Simulation summary

* ZrSSe (space group P3m1), fixed SnSSe cell: PBE+D3(BJ) Hill-averaged shear modulus GH 21.08 GPa, polycrystalline Young's modulus (Hill) 52.18 GPa, elastic tensor component C11 111.1 GPa, elastic tensor component C12 20.97 GPa, elastic tensor component C13 9.58 GPa
* Cd2Pb6S3Se5 (space group Pm): PET-OMAD-S (machine-learned potential) (remark: without LO-TO splitting) highest Γ-point phonon frequency 200 1/cm
* YIn2AlN4 (space group I-4m2): r2SCAN cell volume per atom 12 A^3/atom
* Pt6FeMn (space group P4/mmm): PET-OMat-S (machine-learned potential) (remark: without LO-TO splitting) highest Γ-point phonon frequency 199 1/cm
* MoWS2Se2 (space group P3m1), biaxially strained by +4.5% in the (0001) plane, cell otherwise fixed: PBE0@PBE calculated direct band gap 2.313 eV; vs experiment: MoWS2Se2 (alloy, P63/mmc): optical gap 1.74 eV (nanostructure, UV-Vis absorbance)
* trigonal tellurium, -2% [1-100] uniaxial strain: LDA cell volume per atom 31 A^3/atom; vs experiment: unstrained Te (P3121): volume 33.94 Å³/atom (diffraction)
* wurtzite gallium arsenide: PBEsol cell volume per atom 23 A^3/atom; vs experiment: GaAs (F-43m): volume 22.59 Å³/atom (diffraction)
* CdSiS2 (space group P-6m2): LDA (remark: without LO-TO splitting) highest Γ-point phonon frequency 426 1/cm
* YAlO3 (space group R-3c), at 2.5 GPa: PBEsol cell volume per atom 10 A^3/atom; vs experiment: YAlO3 (P63/mmc) at ambient pressure: volume 12.34 Å³/atom (diffraction)
* SnGeSe4 (space group P-3m1), +2.4% uniaxial strain along [0001]: r2SCAN+D3(BJ) strain energy per atom 0.938 meV per atom, applied uniaxial stress (σ > 0 for tension) 0.590 GPa
* LiSiNO (space group Pca21), -3.6% strain along the [010] axis, no transverse cell relaxation: HSE06@PBE calculated direct band gap 7.229 eV
* rock-salt scandium phosphide (space group Fm-3m): PBE length of lattice vector a 5.311 Å, ρ 3.367 g/cm³, mean NN distance 2.655 Å; vs experiment: a = 5.312 Å (NaCl type), density 3.28 g/cm³ (X-ray)
* InLuLi2O4 (space group I-4m2): r2SCAN lowest zone-centre optic mode frequency (negative when imaginary) 83.99 1/cm
* Ir2MgO4 (space group Fd-3m), +1% equibiaxial strain in (001): mBJ (remark: doubtful) conduction-band effective mass 0.76 m_e
* W6Nb (space group Fmmm), -0.5% [001] uniaxial strain: GFN1-xTB (tight binding) cell volume per atom 17 A^3/atom
* CoSb6Te2 (space group P-62m), external pressure of 4 GPa: LDA cell volume per atom 24 A^3/atom
* w-BN (space group P63mc), -2.4% uniaxial strain along [1-100]: PBE calculated direct band gap 8.139 eV; vs experiment: BN (hexagonal (h-BN), P63/mmc): smallest direct gap 6.4 eV (film, 300 K, photocurrent spectroscopy)
* calcium carbonate (CaCO3) (space group Pnma), fixed PbCO3 cell: HSE06@PBE calculated VBM–CBM gap 6.1 eV
* 2H-tungsten diselenide, sheared by +1.5% between the [1-100] and [0001] axes: GFN1-xTB (tight binding) orientationally averaged effective hole mass (harmonic average) 0.771 m_e, strain energy per atom 0.226 meV per atom, τ 0.247 GPa; vs experiment: WSe2 (monolayer, P63/mmc): hole mass 0.45 m_e (monolayer, temperature dependence of Shubnikov-de Haas oscillation amplitude)
* tin carbide (SnC) (space group P63mc): PBEsol calculated direct band gap 0.890 eV
* ZnMgRb2F6 (space group P4/mmm), +0.75% equibiaxial strain in (001): PET-OMAD-S (machine-learned potential) cell volume per atom 14 A^3/atom
* CrVO4-type ferric vanadate: RPBE (remark: not the ground state) largest single-site spin moment (m_max) 3.984 Bohr magnetons; vs experiment: FeVO4 (P-1): ordered moment 4.51 μB (for Fe, the largest of three sites, along the ellipse's major axis, at 2 K, by neutron diffraction)
* Hf5Ge3 (space group P63/mcm): PBE cell volume per atom 19 A^3/atom
* hafnia (HfO2) (space group P42/nmc): SevenNet-l3i5+D3(BJ) (machine-learned potential) cell volume per atom 11 A^3/atom; vs experiment: HfO2 (P21/c): volume 11.53 Å³/atom (diffraction)